{"compound": "majindeite (Mo3Mg2O8)", "expt.": "a = 5.763, c = 9.877 Å (293 K, diffraction)", "method": "r2SCAN meta-GGA", "remark": "doubtful: this method may have relaxed the cell to another structure than the given one", "lattice constant a [Å]": 5.760, "cell parameter along the c axis [Å]": 10.32}
{"compound": "NiCuLaGe2", "space_group": "Cmme, orthorhombic", "system": "silicon at the germanium position (5-fold site), 1 in 12", "method": "r2SCAN meta-GGA", "lattice constant a [Å]": 5.956, "length of lattice vector b [Å]": 5.969, "cell parameter along the c axis [Å]": 9.813, "average distance from the dopant site to its 5 nearest neighbors [Å]": 2.408, "lattice volume change on a per-atom basis [%]": -0.439}
{"compound": "Ba3Ru2ZnO9", "space_group": "P-3m1", "system": "Re substituting for Ru, 1 in 4", "method": "r2SCAN meta-GGA", "lattice constant a [Å]": 5.694, "cell parameter along the c axis [Å]": 6.987, "lattice volume change on a per-atom basis [%]": 0.930}
{"compound": "MoSi2-type Ti2Pd", "space_group": "I4/mmm", "expt.": "a = 3.09, c = 10.04 Å (C11b)", "method": "r2SCAN meta-GGA", "lattice constant a [Å]": 3.101, "cell parameter along the c axis [Å]": 9.940}
{"compound": "CoSb2-type iridium dinitride", "system": "erbium at the iridium position, 1 in 12", "method": "DFT (PBEsol)", "lattice constant a [Å]": 4.859, "length of lattice vector b [Å]": 4.911, "cell parameter along the c axis [Å]": 4.888, "average distance from the dopant site to its 6 nearest neighbors [Å]": 2.235, "lattice volume change on a per-atom basis [%]": 2.542}
{"compound": "uranium trisilicide", "space_group": "Pm-3m, cubic", "expt.": "a = 4.03 Å (cubic, X-ray diffraction)", "method": "r2SCAN meta-GGA", "lattice constant a [Å]": 4.008}
{"compound": "AlPt2Cr", "space_group": "P4/mmm, tetragonal", "system": "gallium at the aluminum position, 25% Ga", "method": "DFT (PBEsol)", "lattice constant a [Å]": 3.958, "cell parameter along the c axis [Å]": 3.642, "average distance from the dopant site to its 12 nearest neighbors [Å]": 2.734, "lattice volume change on a per-atom basis [%]": 0.282}
{"compound": "Cu2ZnSiS4", "space_group": "Pmn21", "system": "I substituting for S (site 1 of 3), 6.25% I", "method": "HSE06 hybrid DFT", "lattice constant a [Å]": 7.386, "length of lattice vector b [Å]": 6.622, "cell parameter along the c axis [Å]": 6.219, "average distance from the dopant site to its 4 nearest neighbors [Å]": 2.690, "lattice volume change on a per-atom basis [%]": 3.731}
{"compound": "B2 CoFe", "space_group": "Pm-3m", "system": "Sc substituting for Co, 3.7% Sc", "method": "r2SCAN meta-GGA", "lattice constant a [Å]": 2.849, "average distance from the dopant site to its 8 nearest neighbors [Å]": 2.553, "lattice volume change on a per-atom basis [%]": 1.121}
{"compound": "Si4CGe3", "space_group": "Pmm2, orthorhombic", "system": "bismuth at the silicon position (site 8 of 8), 12.5% Bi", "method": "r2SCAN meta-GGA", "lattice constant a [Å]": 3.626, "length of lattice vector b [Å]": 3.825, "cell parameter along the c axis [Å]": 22.90, "average distance from the dopant site to its 2 nearest neighbors [Å]": 2.419, "lattice volume change on a per-atom basis [%]": 8.176}
{"compound": "Mo2TiSi2C5", "space_group": "P3m1, trigonal", "system": "gallium at the silicon position (site 1 of 2), 1 in 8", "method": "r2SCAN meta-GGA", "lattice constant a [Å]": 3.182, "cell parameter along the c axis [Å]": 13.67, "average distance from the dopant site to its 4 nearest neighbors [Å]": 2.051, "lattice volume change on a per-atom basis [%]": 0.946}
{"compound": "ThSrK2Se4", "space_group": "P2/m, monoclinic", "system": "arsenic at the selenium position (next to 3 K, 2 Sr and 1 Th), 1 in 16", "method": "r2SCAN meta-GGA", "lattice constant a [Å]": 7.700, "length of lattice vector b [Å]": 4.402, "cell parameter along the c axis [Å]": 8.045, "average distance from the dopant site to its 6 nearest neighbors [Å]": 3.233, "lattice volume change on a per-atom basis [%]": 0.518}
{"compound": "ZnCu5O8", "space_group": "F-43m, cubic", "method": "r2SCAN meta-GGA", "lattice constant a [Å]": 8.244}
{"compound": "FePt3Ni4", "space_group": "Immm", "method": "r2SCAN meta-GGA", "lattice constant a [Å]": 3.627, "length of lattice vector b [Å]": 3.774, "cell parameter along the c axis [Å]": 14.84, "density ρ [g/cm3]": 14.32, "average nearest-neighbor distance ⟨d_NN⟩ [Å]": 2.553, "shortest interatomic distance [Å]": 2.519}
{"compound": "zinc-blende aluminium antimonide", "system": "bismuth at the aluminum position, 1 in 27", "method": "HSE06 hybrid DFT", "lattice constant a [Å]": 6.200, "average distance from the dopant site to its 4 nearest neighbors [Å]": 2.972, "lattice volume change on a per-atom basis [%]": 1.475}
{"compound": "Pt8V", "space_group": "I4/mmm, tetragonal", "system": "titanium at the platinum position (next to 10 Pt and 2 V), 1 in 24", "method": "DFT (PBEsol)", "lattice constant a [Å]": 8.261, "cell parameter along the c axis [Å]": 3.883, "average distance from the dopant site to its 12 nearest neighbors [Å]": 2.715, "lattice volume change on a per-atom basis [%]": 0.025}
{"compound": "AlAuTa2", "space_group": "P4/mmm, tetragonal", "method": "r2SCAN meta-GGA", "lattice constant a [Å]": 2.861, "cell parameter along the c axis [Å]": 8.216, "density ρ [g/cm3]": 14.46, "average nearest-neighbor distance ⟨d_NN⟩ [Å]": 2.823, "shortest interatomic distance [Å]": 2.810}
{"compound": "Sc9Ga3O2", "space_group": "P-3m1", "system": "Pb substituting for Ga (site 2 of 2), 1 in 6", "method": "r2SCAN meta-GGA", "lattice constant a [Å]": 6.199, "cell parameter along the c axis [Å]": 7.586, "average distance from the dopant site to its 12 nearest neighbors [Å]": 3.134, "lattice volume change on a per-atom basis [%]": 1.625}
{"compound": "AlCr3Mn2Se8", "space_group": "R-3m, rhombohedral", "method": "r2SCAN meta-GGA", "lattice constant a [Å]": 7.558, "cell parameter along the c axis [Å]": 18.41}
{"compound": "HgZnSSe", "space_group": "Cm, monoclinic", "system": "gold at the zinc position, under -3% of biaxial strain in the (10-10) plane (on the ordered crystal's own axes), 25% Au", "method": "DFT (PBEsol)", "lattice constant a [Å]": 7.358, "length of lattice vector b [Å]": 3.939, "cell parameter along the c axis [Å]": 6.485, "average distance from the dopant site to its 4 nearest neighbors [Å]": 2.500, "lattice volume change on a per-atom basis [%]": 1.218}
{"compound": "HgCu2GeS2Te2", "space_group": "Fmm2, orthorhombic", "method": "r2SCAN meta-GGA", "lattice constant a [Å]": 8.285, "length of lattice vector b [Å]": 8.332, "cell parameter along the c axis [Å]": 11.20}
{"compound": "Co7Rh3", "space_group": "Cm, monoclinic", "system": "platinum at the rhodium position (next to 10 Co and 2 Rh), 1 in 9", "method": "r2SCAN meta-GGA", "lattice constant a [Å]": 4.470, "length of lattice vector b [Å]": 12.97, "cell parameter along the c axis [Å]": 4.106, "average distance from the dopant site to its 12 nearest neighbors [Å]": 2.579, "lattice volume change on a per-atom basis [%]": 0.415}
{"compound": "C14 WBe2", "system": "zirconium at the tungsten position, 1 in 12", "method": "r2SCAN meta-GGA", "lattice constant a [Å]": 4.477, "cell parameter along the c axis [Å]": 7.340, "average distance from the dopant site to its 16 nearest neighbors [Å]": 2.703, "lattice volume change on a per-atom basis [%]": 2.158}
{"compound": "Pd2Pt6B", "space_group": "Fm-3m, cubic", "system": "copper at the platinum position, 1 in 24", "method": "r2SCAN meta-GGA", "lattice constant a [Å]": 8.049, "average distance from the dopant atom to the nearest neighboring atom [Å]": 2.110, "lattice volume change on a per-atom basis [%]": -0.628}
{"compound": "Ta2V3Sn", "space_group": "P63/mmc", "method": "r2SCAN meta-GGA", "lattice constant a [Å]": 5.060, "cell parameter along the c axis [Å]": 8.669}
{"compound": "YK3Cl6", "space_group": "R-3, rhombohedral", "system": "sulfur at the chlorine position, 1 in 24", "method": "HSE06 hybrid DFT", "lattice constant a [Å]": 7.862, "cell parameter along the c axis [Å]": 18.88, "average distance from the dopant atom to the nearest neighboring atom [Å]": 2.709, "lattice volume change on a per-atom basis [%]": 0.494}
{"compound": "Bi4Y5Te", "space_group": "I4/m, tetragonal", "method": "r2SCAN meta-GGA", "lattice constant a [Å]": 9.952, "cell parameter along the c axis [Å]": 6.291, "density ρ [g/cm3]": 7.506, "average nearest-neighbor distance ⟨d_NN⟩ [Å]": 3.130, "shortest interatomic distance [Å]": 3.127}
{"compound": "CdCu2GeSe2Te2", "space_group": "C2, monoclinic", "system": "silicon at the germanium position, 1 in 4", "method": "r2SCAN meta-GGA", "lattice constant a [Å]": 12.85, "length of lattice vector b [Å]": 5.979, "cell parameter along the c axis [Å]": 5.964, "average distance from the dopant site to its 4 nearest neighbors [Å]": 2.437, "lattice volume change on a per-atom basis [%]": -0.670}
{"compound": "Zn2Cd4Se5Te", "space_group": "P3m1, trigonal", "system": "phosphorus at the selenium position (site 2 of 5), 1 in 15", "method": "r2SCAN meta-GGA", "lattice constant a [Å]": 4.227, "cell parameter along the c axis [Å]": 21.29, "average distance from the dopant site to its 4 nearest neighbors [Å]": 2.482, "lattice volume change on a per-atom basis [%]": -1.129}
{"compound": "Ni2Np", "space_group": "C2/m, monoclinic", "system": "zirconium at the neptunium position, 1 in 12", "method": "DFT (PBEsol)", "lattice constant a [Å]": 8.434, "length of lattice vector b [Å]": 4.873, "cell parameter along the c axis [Å]": 4.912, "average distance from the dopant site to its 16 nearest neighbors [Å]": 2.899, "lattice volume change on a per-atom basis [%]": -0.162}
{"compound": "MgCd2Zn2O5", "space_group": "Cm", "system": "Fe substituting for Zn (site 2 of 2), 1 in 6", "method": "r2SCAN meta-GGA", "lattice constant a [Å]": 11.12, "length of lattice vector b [Å]": 3.335, "cell parameter along the c axis [Å]": 8.337, "average distance from the dopant site to its 4 nearest neighbors [Å]": 1.905, "lattice volume change on a per-atom basis [%]": 0.564}
{"compound": "nickel(II) tungstate", "space_group": "P2/c, monoclinic", "system": "hydrogen at the oxygen position (next to 1 Ni and 2 W), 12.5% H", "method": "r2SCAN meta-GGA", "remark": "not the ground state", "lattice constant a [Å]": 4.570, "length of lattice vector b [Å]": 5.688, "cell parameter along the c axis [Å]": 4.877, "average distance from the dopant site to its 3 nearest neighbors [Å]": 2.059, "lattice volume change on a per-atom basis [%]": -0.339}